PBEsol gives In$_{3}$RhGa$_{2}$ (space group Immm) (on the lattice of Mg3RhGa2) a calculated band gap of 0.00 eV. As measured, LaInO3 (Pnma) at ambient pressure has a volume of 13.97 Å³/atom (295 K, diffraction). HSE06 predicts that lanthanum indate (space group P6$_{3}$/mmc) (at 16 GPa) has an average volume per atom of 14.2 Å³/atom.